Computed values

According to r2SCAN, rock-salt TaC in Fm-3m (at 12 GPa) has a density of states within about 0.2 eV of the Fermi level of 0.292 states/eV per atom, a mean Fermi velocity of 10.26 10⁵ m/s, a Drude plasma energy (mean over directions) of 8.630 eV and a resistivity times mean free path, ρλ (mean over directions) of 6.851 10⁻¹⁶ Ω m². In experiments on TaC (Fm-3m) at ambient pressure, the plasma energy is 7.9 eV (fit to optical phase data).
According to r2SCAN, Ga3Ta in I4/mmm, no. 139 has a resistivity times mean free path, ρλ (along c) of 35.56 10⁻¹⁶ Ω m².